Computed values

* CsCu3CdF12 (space group R-3m): r2SCAN energy of formation -2.00 eV per atom
* Cu$_3$P$_7$S (space group P$\bar{1}$, triclinic): a learned potential, on a structure that the potential relaxed and DFT didn't volume by a learned potential, on a structure that it relaxed and DFT didn't 17.15 Å³ per atom, formation energy by a learned potential, on a structure that it relaxed and DFT didn't -0.105 eV per atom, energy above rivals by a learned potential, on a structure that it relaxed and DFT didn't 77 meV per atom
* LiMg$_2$AlSe$_4$ (space group Pmn2$_1$, orthorhombic): r2SCANh calculated least direct gap 4.16 eV, density 3.34 g/cm³, energy above competing phases 1 meV/atom
* Rb4Tl4ZnTe5 (space group I-4): r2SCAN+rVV10 volume 42.2 Å³ per atom
* Ba$_4$MnNbO$_8$ (space group Cmmm, orthorhombic): r2SCAN+U volume 15.9 Å³ per atom
* Li$_5$Fe$_3$F$_{12}$ (space group P1, triclinic), ion: Li, by: vacancy, directions: 1: a learned potential (on structures that it relaxed and DFT didn't) migration barrier for Li by vacancies along the easiest path, by a learned potential 0.32 eV
* MnSeO3 (space group Pnma): r2SCAN+U density 4.87 g/cm³, energy above competing phases 10 meV/atom
* Sc$_2$Mn$_3$Co (space group C2/m, monoclinic): r2SCAN energy of formation -0.16 eV per atom
* K$_3$InIr$_2$O$_9$ (space group P$\bar{3}$m1, trigonal): r2SCAN calculated band gap 0.66 eV
* MnFePt2 (space group P4/mmm): r2SCAN energy of formation -0.51 eV per atom
* antimony trioxide (space group Imm2, orthorhombic): PBE volume 24.2 Å³ per atom [observed: Sb2O3 (Fd-3m): volume = 17.34 Å³/atom (diffraction)]
* Ni$_3$Fe$_2$TiO$_8$ (space group P4$_3$32, cubic): r2SCAN+U density 5.29 g/cm³, energy above competing phases 5 meV/atom
* CaNi$_5$ (space group P6/mmm, hexagonal): r2SCAN shear modulus 72 GPa, Young's modulus 183 GPa
* Na$_4$Fe$_3$O$_7$ (space group C2, monoclinic): r2SCAN+U density 3.01 g/cm³, states at Fermi level 0.446 per eV per atom
* MgNiO$_2$ (space group C2/m, monoclinic): r2SCAN energy of formation -2.08 eV per atom
* Cr$_3$N$_2$ (space group I4/mmm, tetragonal): PBE bulk modulus 216 GPa
* Sc$_4$Ru$_7$Si$_6$ (space group Im$\bar{3}$m, cubic): r2SCAN volume 15.0 Å³ per atom
* PtAuSn3Sb3 (space group P-1): r2SCAN energy of formation -0.24 eV per atom
* MgIr$_5$B$_3$ (space group Imm2, orthorhombic): r2SCAN density 14.85 g/cm³, cohesive energy 6.47 eV/atom, states at Fermi level 0.387 per eV per atom
* NbMo (space group Cmmm, orthorhombic): the RPA on formation and cohesion (on PBEsol's orbitals) formation energy by the RPA -0.08 eV per atom
* Fe2P-type hafnium oxide, compare: structure: PBEsol against the same structure energy in PBEsol above the lower structure in its try's report 120 meV per atom
* K$_2$MnO$_3$ (space group Cmcm, orthorhombic): r2SCAN+rVV10 density 3.10 g/cm³, cohesive energy 4.20 eV/atom [observed: K2MnO3 (phase not stated): density = 3.071 g/cm³ (298 K)]
* Cs$_3$AgO (space group P6$_3$/mmc, hexagonal): r2SCAN energy of formation -0.68 eV per atom
* Li$_2$Ni$_3$RuO$_8$ (space group R$\bar{3}$, rhombohedral): r2SCAN volume 9.9 Å³ per atom